Formula, Symmetry, Case, Theory, Remark, Result, experiment
Fe3AlSiGe, P4/nmm, -, PET-OMat-S (machine-learned potential), -, transverse speed of sound in a polycrystal 3.710 km/s; elastic Debye temperature 547.8 K, -
TiNi4Al5, P4/mmm, "+2% biaxial strain parallel to (001), zero out-of-plane strain", DFT-PBEsol, -, theoretical band gap 0.00 eV, -
CdZn4Se4Te, R3m, "(0001) biaxial strain, ε = -1%", PET-OMat-S (machine-learned potential), -, volume 25.6 Å³ per atom, -
Nb4LiAlC2, P-6m2, -, PBEsol+DMFT, -, largest lasting moment of a d shell in the paramagnet 0.136 μB; largest instantaneous moment of a d shell 1.707 μB; mass enhancement of the quasiparticles 1.098, -
BaPb3, Pm-3m, -, DFT-HSE06, -, volume 33.1 Å³ per atom, -
C6H2Br2N2O, P212121, -, rVV10, doubtful, hole mass (harmonic mean over directions) 6.223 m_e, -
Ti2Ag5, R-3m, -, DFT-r2SCAN, -, density of states within about 0.2 eV of the Fermi level 0.546 states/eV per atom, -
Bi3AlO, Pm-3m, -, DFT-PBEsol, -, density of states within about 0.2 eV of the Fermi level 0.642 states/eV per atom, -
VRh, Cmmm, -1.5% uniaxial deformation along [010], MACE-MPA-0 (machine-learned potential), -, "energy relative to the unstrained cell 2.077 meV/atom; uniaxial stress, positive in tension -3.286 GPa", -
WNi4Ag3, I4/mmm, -, PET-OMat-S (machine-learned potential), -, formation energy 0.25 eV per atom, -
ZnSn2HgSe4, P2/m, -, DFT-PBEsol, -, density 7.304 g/cm³; mean distance to the nearest neighbour 2.785 Å; lattice constant a 6.883 Å; lattice constant b 4.050 Å; lattice constant c 7.099 Å; β of the conventional cell 109.8 °, -
hexagonal K3Bi, P63/mmc, at 2 GPa, DFT (LDA), without LO-TO splitting, highest zone-center phonon frequency 158 cm⁻¹, -
AsTaO4, Cmc21, -, DFT-r2SCAN, -, formation energy -2.26 eV per atom, -
Ti3C2Si, P63/mmc, external pressure of 1.5 GPa, DFT (LDA), -, theoretical band gap 0.00 eV, "Ti3C2Si (P63/mmc) at ambient pressure: band gap = 0 eV (a metal, no gap)"
La5Ga4, C2/m, -, DFT-HSE06, -, density of states within about 0.2 eV of the Fermi level 0.587 states/eV per atom, -
Ir2Pt, P-3m1, -, DFT-HSE06, -, density of states within about 0.2 eV of the Fermi level 0.801 states/eV per atom; mean Fermi velocity 6.655 10⁵ m/s, -
SrCo3V4O12, Im-3, with the lattice vectors of CaCo3V4O12, DFT-HSE06, "doubtful: the run may have ended in a false, metastable or unconverged electronic or spin state", largest spin moment on one atom 1.006 μB, -
TaNb3Pt8, Immm, -, HSE12s, -, volume 16.0 Å³ per atom, -
Zr8W, I4/mmm, -, HSE12, -, theoretical band gap 0.00 eV, -
AgFeSnSe4, Imma, -, DFT-r2SCAN, -, volume 22.9 Å³ per atom, -
CsCoCl3, P63/mmc, "(0001) biaxial strain, ε = +0.75%", DFT-r2SCAN, -, lattice constant a 7.303 Å; lattice constant c 5.967 Å; density 3.593 g/cm³; mean distance to the nearest neighbour 2.689 Å; shortest distance from Co to its first shell of neighbours 2.448 Å; longest distance from Co to its first shell of neighbours 2.448 Å, "unstrained CsCoCl3 (P63/mmc): a = 7.202, c = 6.032 Å (diffraction)"
LaPd6Pb, P4/mmm, -, DFT-r2SCAN, -, theoretical band gap 0.00 eV, -
PbCdSn2Se4, Imma, -, DFT-r2SCAN, -, volume 26.8 Å³ per atom, -
C18H4F4N4S4, P-1, external pressure of 1.5 GPa, HISS, -, theoretical smallest direct gap 2.492 eV; hole mass (harmonic mean over directions) 1.500 m_e, -
NbAs, I41md, -0.75% uniaxial deformation along [110], PET-OMat-S (machine-learned potential), -, "energy relative to the unstrained cell 1.015 meV/atom; uniaxial stress, positive in tension -2.373 GPa", -
AlPGeS, P3m1, -, r2SCAN+D3(BJ), -, elastic constant C13 12.09 GPa; elastic constant C33 31.64 GPa; elastic constant C44 9.36 GPa; Poisson's ratio (Hill average) 0.238, -
SrCd2Br6, C2/m, -, GLLB-SC, doubtful, hole mass (harmonic mean over directions) 1.595 m_e, -
Zr4MoIr3, I4/mmm, -, PET-OMat-S (machine-learned potential), -, lowest optical phonon at the zone centre (negative if imaginary) 75.08 cm⁻¹, -
CrCo2Ge, P4/mmm, external pressure of 2 GPa, DFT-PBEsol, -, lattice constant a 3.906 Å; lattice constant c 2.957 Å; density 8.923 g/cm³; mean distance to the nearest neighbour 2.450 Å; shortest distance from Ge to its first shell of neighbours 2.450 Å; longest distance from Ge to its first shell of neighbours 2.957 Å, -
Ba2IrO6, Fm-3m, -, MACE-MPA-0 (machine-learned potential), -, longitudinal speed of sound in a polycrystal 3.415 km/s; transverse speed of sound in a polycrystal 1.599 km/s; elastic Debye temperature 211.7 K, -
CSi4, Imm2, "+4.5% biaxial strain in the (001) plane, other dimensions held", DFT-r2SCAN, -, "energy relative to the unstrained cell 52.88 meV/atom; mean in-plane stress, positive in tension 11.05 GPa", -
CsY2TlTe4, P-6m2, +1.2% biaxial strain in the (0001) plane, DFT-r2SCAN, -, volume 37.9 Å³ per atom, -